Calculated properties

Within HSEsol, BaInPdCd (R3m, rhombohedral) is found to have an atomic volume of 28.0 Å³ per atom. Within rVV10+SOC, Zr3S2Se4 (P-3m1, trigonal) is found to have an atomic volume of 25.0 Å³ per atom. Within PBEsol, Ca2CuO3 (Immm, orthorhombic) (-1% [100] uniaxial strain) is found to have an atomic volume of 12.1 Å³ per atom. When unstrained Ca2CuO3 (Immm) is measured, the volume is 12.56 Å³/atom (diffraction). Within PBEsol, TiMoPt2Al4 (Pmmm) (remark: without LO-TO splitting) is found to have a highest Γ-point phonon frequency of 398 cm-1. Within r2SCAN, rocksaline MgMoN2 ((10-10) in-plane biaxial strain of +1.5%) is found to have a strain-induced change in total energy of 7.759 meV atom⁻¹ and a mean in-plane stress σ∥ (positive = tensile) of 8.360 GPa. Within PBEsol, ordered In0.25Ga0.75P0.25As0.75 (R3m, rhombohedral) (+3% [1-100] uniaxial strain) is found to have a strain-induced change in total energy of 6.408 meV atom⁻¹ and an applied uniaxial stress (σ > 0 for tension) of 2.947 GPa. InGa3Al2P6 (Pmm2, orthorhombic) was studied in r2SCAN, where its atomic volume equals 21.2 Å³ per atom. Within r2SCAN, ordered AlP0.4As0.6 (I-4m2, tetragonal) (under 1.5 GPa) is found to have a lattice parameter along the a axis of 3.937 Å, a cell length c of 27.79 Å, a ρ of 3.251 g/cm^3, a nearest-neighbor distance averaged over all atoms of 2.404 Å, a min. As–1NN distance of 2.431 Å and a distance from arsenic to the furthest atom in its first coordination sphere of 2.432 Å. MgHg2SSe2 (Immm) (on the lattice of MgCd2SSe2) was studied in r2SCAN, where its mean density of states in a window of roughly ±0.2 eV centred on EF equals 0.263 states/eV per atom. CaSbNO2 (Ima2, orthorhombic) (constrained to the SrSbNO2 lattice) was studied in mBEEF, where its theoretical direct gap Eg,dir equals 0.983 eV. YGeS (P4/nmm, tetragonal) was studied in PBEsol, where its lowest optical phonon frequency at Γ (imaginary shown as negative) equals 80.45 cm-1. Within HSE06, YZrIr2Al (I-4m2, tetragonal) is found to have a theoretical VBM–CBM gap of 0.00 eV. ordered Cd0.75Hg0.25S0.5Te0.5 (R3m, rhombohedral) was studied in r2SCAN (remark: without LO-TO splitting), where its highest Γ-point phonon frequency equals 275 cm-1. Within HLE17, BSi2As (I-42d, tetragonal) ((001) in-plane biaxial strain of +1.5%) is found to have a theoretical VBM–CBM gap of 0.83 eV. La2CoNiO6 (R-3, rhombohedral) was studied in r2SCAN, where its max. Γ phonon freq. (computed cell) equals 575.9 cm-1, its maximum atom-resolved spin moment equals 1.470 μB and its mixing enthalpy with respect to R-3c LaNiO3 and R-3c LaCoO3 equals -13.58 meV atom⁻¹. Within r2SCAN, Ba2Sb (Fm-3m, cubic) (remark: doubtful: two programs disagree under PBEsol) is found to have a room-temperature resistivity of 50.8 uOhm cm.